First-principles data

- Nb₄InC₃ (No. 194): r2SCAN bulk modulus 218 GPa
- Rb₈Ta₆O₁₉ (No. 87): HSE06 computed least direct gap 5.04 eV
- fcc iron (No. 225): r2SCAN volume 12 Å³ per atom [measured: volume 11.89 Å³/atom (diffraction)]
- Zn₃P₂S₈ (No. 119): r2SCAN net moment 0.0 μB per atom
- YScN₂ (No. 166): HSE06 computed band gap 0.9 eV
- NbRh₄In₃ (No. 139): r2SCAN net moment 0.0 μB per atom
- Li₃GaF₆ (lithium hexafluorogallate) (No. 146): r2SCAN net moment 0.0 μB per atom
- Ni₅B₃ (No. 140): r2SCAN energy of formation -0.2 eV per atom
- Sc3AgN (Imma), (130) surface: r2SCAN surface energy 1.6 J/m²
- TiNbB2 (Amm2): r2SCAN+rVV10 volume 11 Å³ per atom
- Ga2SiTe (I-42d): derived from HSE06+D3, and from the study of doping limits (r2SCAN, against HSE06's band edges) span between the two doping limits 0.82 eV
- KAu₆In₄ (No. 174): r2SCAN+rVV10 energy of formation -0.3 eV per atom